HSE06@PBE gives the (100) surface of ZrO2 [Pca21] (7.9 Å film) an ionization potential of 8.54 eV. DFT (LDA) gives θ-Al2Cu [I4/mcm] a N(E) within ~0.2 eV of EF of 0.340 states/eV per atom. DFT-PBE predicts that a neutral As antisite on the Ga site (As_Ga) (site 2 of 5) in triclinic Ga5AlAs6 [P1, triclinic] (pure-element reservoirs, 24-atom supercell) (remark: doubtful: it includes the strain energy of another functional's geometry) has a formation energy of 1.99 eV. HSE06@PBE gives wurtzite InP(10-10) (10.7 Å thin film) a calculated Eg (direct) of 1.784 eV. Experimentally, InP (P63mc) has a band gap of 1.42 eV (nanostructure, 300 K, photoluminescence). PBE0@PBE predicts that a thin film exposing the (001) face of YN (ca. 15 Å thick, outermost yttrium exchanged for lanthanum) (remark: doubtful) has an ionization potential of 2.97 eV. DFT-PBE predicts that α-ZnP2(001) [P4_32_12, tetragonal] (18.4 Å thin film) (remark: doubtful: it includes the strain energy of another functional's geometry) has an E_surf of 0.49 J/m^2. DFT-PBE gives cubic Sr2TiSnO6 [Fm-3m, cubic] an average electronic part of the relative permittivity of 4.943. PET-MAD-S 1.6 (machine-learned potential) predicts that rhombohedral V3Bi2 [R-3m, rhombohedral] has an average volume per atom of 19.4 Å3/atom. DFT (LDA) predicts that B2 NiAl(110) [Pm-3m, cubic] (8.0 Å thin film) has a vacuum work function of 4.94 eV. Measurements on it find a work function of 4.8 eV (single crystal, (110) face). DFT-PBEsol predicts that tetragonal Li2AlGaTe4 [I-4, tetragonal] has a ρ of 4.377 g cm⁻³, an average nearest-neighbor distance ⟨dNN⟩ of 2.651 Å, a lattice constant a of 6.331 Å, a c-axis lattice parameter of 11.76 Å, an average bond length from Ga to its 4 closest atoms of 2.625 Å and an average bond length from Al to its 4 closest atoms of 2.623 Å. LAK gives monoclinic Ti2GeO6 [C2, monoclinic] (remark: doubtful: it includes the strain energy of another functional's geometry) an enthalpy of formation of -2.76 eV per atom. SevenNet-l3i5 (machine-learned potential) predicts that Cl substituting for C in NbCrAlC [P63mc] (1 in 8) has an energy of substitution of 1.47 eV.